crystal; symmetry; system; functional; remark; result; measured
(111)-oriented CuAuAs₂Te₂ surface; Cc; -; DFT (r2SCAN); -; surface energy γ 0.29 J/m²; -
FeOsO4; I41md; -; r2SCAN+U; -; net spin moment 0.00 μB per atom; -
Al₆As₄O₁₅; P-1; temperature: 300; DFT (r2SCAN); -; "r2SCAN-BTE phonon thermal conductivity at room temperature, maximised over all directions 20.85 W/(m·K); directionally averaged lattice thermal conductivity κ_l at room temperature for a monoisotopic composition (Peierls–Boltzmann equation, r2SCAN) 13.64 W/(m·K); Γ_4ph/Γ_total of heat-carrying phonons at room temperature (r2SCAN, BTE) 4.7 %; mean free path above which phonons carry half of the heat at room temperature (Boltzmann transport, r²SCAN) 118.7 nm; lattice contribution to the thermal conductivity along a at room temperature (Boltzmann transport, r2SCAN functional) 20.84 W/(m·K); component of the lattice thermal conductivity tensor along b at room temperature (DFT-r2SCAN, BTE) 15.99 W/(m·K)"; -
magnesium cobaltite (MgCo₂O₄); R3m; -; DFT (r2SCAN); -; "fraction of the positive contribution to thermal expansion canceled by modes with negative Grüneisen parameters at room temperature (r2SCAN) 1 %; α_V/3 at room temperature (r2SCAN, full QHA) 6.7 ppm/K"; -
yttrium tungstate (Y₂W₃O₁₂); P-1; -; DFT (r2SCAN); -; r2SCAN electronic dielectric constant 3.86; -
CsErO₂; I-42d; -; PBE0; 4f levels left out; theoretical E_g 5.25 eV; -
BeB₂O₄; Pmn2₁; -; hybrid DFT (HSE06); -; theoretical lowest direct bandgap 9.73 eV; -
CsYFe₄As₄; P4/mmm; -; DFT (r2SCAN); -; formation energy -0.50 eV/atom; -
rock-salt indium mononitride; Fm-3m; -; DFT (r2SCAN); -; "calculated density 8.48 g cm⁻³; energy above the lowest-energy combination of other phases 169 meV/atom; atomisation energy per atom 3.52 eV/atom"; InN (wurtzite, P63mc): density 6.78 g/cm³, cohesive energy 3.99 eV per atom
ordered Ga₁.₅Al₀.₅O₃; R3; carriers: electrons; a thermal average over PBEsol's bands (fitted to HSE06's); -; electron conductivity effective mass (HSE06) 0.305 m_0; -
Au₃AsS₃; P-43m; -; strained cells' levels (r2SCAN, without spin-orbit coupling); -; electron DP constant 0.9 eV; -
V₄CP₃; P6₃/mmc; -; DFT (r2SCAN); -; "shear elastic modulus 148 GPa; modulus of elasticity in tension 359 GPa"; -
(0001)-oriented CrTc₂C₂ surface; P6₃/mmc; ISPIN = 1; DFT (r2SCAN); -; surface energy γ 3.24 J/m²; -
ZnAlAsSe; P3m1; temperature: 300; r2SCAN+rVV10; -; lattice contribution to the c-axis thermal conductivity at room temperature from Boltzmann transport theory at the r2SCAN level 9.98 W/(m·K); -
ScZr2N3; Pnnm; -; DFT (r2SCAN); -; ρ_ph(300 K) along the best-conducting direction (r2SCAN) 27.27 micro-ohm cm; -
TiTa5W5B2; Amm2; -; DFT (r2SCAN); -; formation energy -0.32 eV/atom; -
Ru3OsSi4; R3; (21-31) surface; DFT (r2SCAN); may be polar; surface energy γ 2.52 J/m²; -
Cs₂AgSbTe₄; Fddd; -; r2SCAN+rVV10; -; compression modulus 12 GPa; -
AcPaO₄; R-3m; -; DFT (r2SCAN); -; formation energy -3.94 eV/atom; -
L12 FePd₃; -; -; DFT (r2SCAN); -; formation energy -0.16 eV/atom; formation enthalpy -63.99 kJ/mol (high-temperature direct synthesis calorimetry)
PbSn₃Se₄; R3m; -; r2SCAN+rVV10; -; net spin moment 0.00 μB per atom; -
KGaAl₂SnP₄; P3m1; -; r2SCAN+rVV10; -; "lattice contribution to the thermal conductivity along a at room temperature (Boltzmann transport, r2SCAN functional) 13.40 W/(m·K); component of the lattice thermal conductivity tensor along b at room temperature (DFT-r2SCAN, BTE) 13.40 W/(m·K); lattice contribution to the c-axis thermal conductivity at room temperature from Boltzmann transport theory at the r2SCAN level 2.11 W/(m·K); mean free path above which phonons carry half of the heat at room temperature (Boltzmann transport, r²SCAN) 40.4 nm; directionally averaged lattice thermal conductivity κ_l at room temperature for a monoisotopic composition (Peierls–Boltzmann equation, r2SCAN) 10.02 W/(m·K); Γ_4ph/Γ_total of heat-carrying phonons at room temperature (r2SCAN, BTE) 9.0 %"; -
AuSbS₂; C2/c; -; DFT (r2SCAN); -; volume 27.4 Å^3/atom; -
CuTiO3; C2/m; -; r2SCAN+U; -; "calculated density 4.53 g cm⁻³; energy above the lowest-energy combination of other phases 71 meV/atom"; -
neodymium oxide fluoride (NdOF); Pnma; -; the Bethe-Salpeter equation (on r2SCAN's bands); -; "BSE binding energy of the lowest singlet exciton 0.728 eV; first bright exciton energy above S_1 131 meV; splitting between the lowest singlet and the first non-dark singlet 102 meV; total oscillator strength per unit volume of the lowest-energy bright exciton 1.56 per nm³; oscillator strength of the first bright exciton along its strongest polarization direction 4.7 per nm³; singlet–triplet energy gap ΔE_ST 47.6 meV"; -
TaNbN₃; R-3; -; DFT (r2SCAN); -; "calculated density 9.09 g cm⁻³; energy above the lowest-energy combination of other phases 126 meV/atom; atomisation energy per atom 6.87 eV/atom; Fermi-level density of states 0.43 per eV per atom"; -
(010)-oriented Ba₃Ge surface; Cmcm; -; r2SCAN+rVV10; -; WF 2.68 eV; -
3C-carborundum; -; -; hybrid DFT (HSE06); -; "theoretical lowest direct bandgap 5.72 eV; calculated density 3.24 g cm⁻³"; smallest direct gap 5.8 eV (3C, X5v-X1c critical point transition, assigned with band calculation, reflectivity), density 3.211 g/cm³ (3C)
La₂SbO; P4/nmm; -; r2SCAN+rVV10; -; compression modulus 78 GPa; -
MgTi₂O₄; R3m; wavelength: 633, thickness: 10; r2SCAN, from the optical spectrum; -; intraband plasma energy ħω_p 0.93 eV; -
Li₆LaSb₃; R-3m; -; hybrid DFT (HSE06); -; "theoretical lowest direct bandgap 1.22 eV; calculated density 4.38 g cm⁻³; energy above the lowest-energy combination of other phases 0 meV/atom"; -
IrPdIn₂; P2₁; -; r2SCAN+rVV10; -; volume 17.4 Å^3/atom; -